With DFT (r2SCAN), we obtain for SiO₂ (P6₂22) (-1.6% [0001] uniaxial strain) a cell volume per atom of 13.6 A^3/atom. As measured, unstrained SiO2 (P6222) has a volume of 13.23 Å³/atom (diffraction).